{"compound": "(100) ZrNbSb surface", "space_group": "Pnma, No. 62", "system": "t_film = 3.7 Å", "method": "r²SCAN+SOC", "remark": "doubtful: it includes the strain energy of another functional's geometry", "surface formation energy [J m⁻²]": 1.9}
{"compound": "CaZrAsPO₈", "space_group": "Cm, No. 8", "method": "r²SCAN", "mean interatomic distance between phosphorus and its 4 nearest neighbouring atoms [Å]": 1.540, "mean interatomic distance between arsenic and its 4 nearest neighbouring atoms [Å]": 1.692}
{"compound": "Y₈C₄Bi", "space_group": "C2/m, No. 12", "system": "neutral vacant carbon site (site 2 of 2), 26-atom cell, chemical potentials of the pure elements", "method": "GGA-PBEsol", "defect formation energy [eV]": 1.3}
{"compound": "CsKNa2Te2", "space_group": "P-3m1", "system": "(10-10) surface, 18.5 Å film", "method": "r²SCAN", "surface formation energy [J m⁻²]": 0.5}
{"compound": "InSiS₃", "space_group": "P3̄1m, No. 162", "system": "antimony-on-silicon substitution, 1-in-6 replacement", "method": "TM", "remark": "doubtful: the moment doesn't fit the electron count, so bands are partly filled on this k-mesh", "total magnetization of the cell [Bohr magnetons]": 0.775, "largest on-site spin moment [Bohr magnetons]": 0.108}
{"compound": "(100) La₃B₂N₄ surface", "space_group": "Immm, No. 71", "system": "t_film = 3.6 Å", "method": "HSE", "calculated electronic band gap [eV]": 0.0}
{"compound": "Ca2In", "space_group": "Pnma", "method": "GGA-PBEsol", "average volume per atom [Å³ per atom]": 31, "experimental value": "volume 32.53 Å³/atom (diffraction)"}
{"compound": "Pd2Al", "space_group": "Pnma", "system": "Sb substituting for Pd (site 2 of 2), 1 in 16", "method": "r²SCAN", "lattice parameter a [Å]": 5.490, "b-axis length [Å]": 4.080, "c lattice constant [Å]": 7.898, "mean distance between the dopant and its 13 nearest neighbours [Å]": 2.870, "relative change in volume per atom [%]": 2.843}
{"compound": "NbS₂", "space_group": "R3m, No. 160", "system": "2D sheet, number of layers: 1", "method": "TM", "remark": "doubtful: it includes the strain energy of another functional's geometry", "formation energy from the elements [eV atom⁻¹]": -1.1}
{"compound": "V₅RuGe₂", "space_group": "P4̄m2, No. 115", "system": "copper-on-ruthenium substitution, 1-in-4 replacement", "method": "HSE", "substitution energy E_sub [eV]": 2.5}
{"compound": "(111) Pd₂Si surface", "space_group": "Fm3̄m, No. 225", "system": "t_film = 13.1 Å", "method": "r²SCAN+SOC", "work function φ [eV]": 4.5, "experimental value": "Pd2Si (P-62m): work function 5.1 eV"}
{"compound": "TiNiAl5", "space_group": "R3m", "system": "Zr substituting for Ti, 1 in 4", "method": "DFT-LDA", "N(E) within ~0.4 eV of EF [states/eV per atom]": 0.531}
{"compound": "Pd4Se5S3", "space_group": "R3", "method": "r²SCAN", "ρ [g cm⁻³]": 6.617, "average nearest-neighbor distance [Å]": 2.352, "lattice parameter a [Å]": 8.659, "c lattice constant [Å]": 10.63, "mean interatomic distance between selenium and its 4 nearest neighbouring atoms [Å]": 2.522, "mean interatomic distance between sulfur and its 4 nearest neighbouring atoms [Å]": 2.466}
{"compound": "V4ZnC2S", "space_group": "P-6m2", "system": "neutral Zn vacancy, 32-atom cell, from the pure elements", "method": "GGA-PBEsol", "defect formation energy [eV]": 2.3}
{"compound": "FrAgF₅", "space_group": "C2/m, No. 12", "method": "r²SCAN", "average volume per atom [Å³ per atom]": 19}
{"compound": "In₃S₄", "space_group": "P1̄, No. 2", "system": "selenium-on-sulfur substitution (5-fold site), 1-in-20 replacement", "method": "GGA-PBEsol", "substitution energy E_sub [eV]": 0.2}
{"compound": "SnGeB4O6F4", "space_group": "Cm", "method": "r²SCAN+rVV10", "formation energy from the elements [eV atom⁻¹]": -2.5}
{"compound": "Ba₂Au", "space_group": "I4/mmm, No. 139", "system": "calcium-on-barium substitution, 1-in-18 replacement", "method": "GGA-PBEsol", "substitution energy E_sub [eV]": 0.1}
{"compound": "Pt₄AuSn", "space_group": "P2₁/m, No. 11", "system": "silver-on-platinum substitution (next to 1 Au, 10 Pt and 1 Sn), 1-in-16 replacement", "method": "HSE", "N(E) within ~0.4 eV of EF [states/eV per atom]": 0.308}
{"compound": "ordered AlP₀.₅As₀.₅", "space_group": "R3m, No. 160", "system": "neutral arsenic on the phosphorus site (site 4 of 4), 48-atom cell, chemical potentials of the pure elements", "method": "SevenNet-0 (machine-learned potential)", "defect formation energy [eV]": 0.3}
{"compound": "NbFeSe2", "space_group": "P21/c", "method": "r²SCAN+D3(BJ)", "lattice parameter a [Å]": 7.528, "b-axis length [Å]": 6.127, "c lattice constant [Å]": 7.920, "ρ [g cm⁻³]": 6.333, "average nearest-neighbor distance [Å]": 2.466, "angle between the a and c axes of the conventional cell [degrees]": 118.3}
{"compound": "Rh₅NiAl₄", "space_group": "P4/mmm, No. 123", "method": "GGA-PBEsol", "N(E) within ~0.2 eV of EF [states/eV per atom]": 0.548, "spin polarization near the Fermi level [%]": -51.64, "G_VRH [GPa]": 103.7, "modulus of elasticity (Hill average) [GPa]": 268.3, "elastic stiffness coefficient c11 [GPa]": 321.0, "elastic stiffness coefficient c12 [GPa]": 160.0}
{"compound": "NbMo7", "space_group": "P4/mmm", "system": "V substituting for Nb, 1 in 4", "method": "HSE", "N(E) within ~0.4 eV of EF [states/eV per atom]": 0.404}
{"compound": "Ca2CoNi3P4", "space_group": "P-4m2", "system": "neutral Ca-on-Co antisite, 40-atom cell", "method": "HSE", "remark": "doubtful: the cells may be in different spin or electronic states, so their differences needn't come from the stated change", "N(E) within ~0.4 eV of EF [states/eV per atom]": 0.304, "spin polarization near the Fermi level [%]": 0.98, "total magnetization of the cell [Bohr magnetons]": 5.364}
{"compound": "YAlSi", "space_group": "I41md", "system": "(110) surface, 7.2 Å film", "method": "HSEsol", "N(E) within ~0.2 eV of EF [states/eV per atom]": 0.365}
{"compound": "LaY₃Zn₃Ga", "space_group": "R3m, No. 160", "method": "DFT-LDA", "N(E) within ~0.4 eV of EF [states/eV per atom]": 0.865}
{"compound": "VPd₂Cu", "space_group": "Fmmm, No. 69", "method": "r²SCAN", "lattice parameter a [Å]": 5.435, "b-axis length [Å]": 5.442, "c lattice constant [Å]": 7.452}
{"compound": "hexagonal close-packed Ru", "system": "zinc at a substitutional site, 1-in-36 replacement", "method": "r²SCAN", "N(E) within ~0.4 eV of EF [states/eV per atom]": 0.801}
{"compound": "(010) TiBi₂ surface", "space_group": "Fddd, No. 70", "system": "t_film = 5.1 Å", "method": "r²SCAN+D3(BJ)-ATM", "N(E) within ~0.2 eV of EF [states/eV per atom]": 0.728}
{"compound": "Sc₃Rh₂PdGa₃", "space_group": "P31m, No. 157", "system": "neutral scandium on the gallium site, 27-atom supercell", "method": "r²SCAN", "N(E) within ~0.4 eV of EF [states/eV per atom]": 0.608}
{"compound": "Zr₁₀Si₇", "space_group": "P3̄1m, No. 162", "system": "gallium-on-silicon substitution (6-fold site), 1-in-21 replacement", "method": "DFT-LDA", "remark": "doubtful: it includes the strain energy of another functional's geometry", "substitution energy E_sub [eV]": 0.9}
{"compound": "In7GaTe3Se5", "space_group": "P3m1", "system": "As substituting for Se (site 2 of 5), 1 in 15", "method": "rMS-RPBEl", "remark": "doubtful: the moment doesn't fit the electron count, so bands are partly filled on this k-mesh", "total magnetization of the cell [Bohr magnetons]": 0.556, "largest on-site spin moment [Bohr magnetons]": 0.081}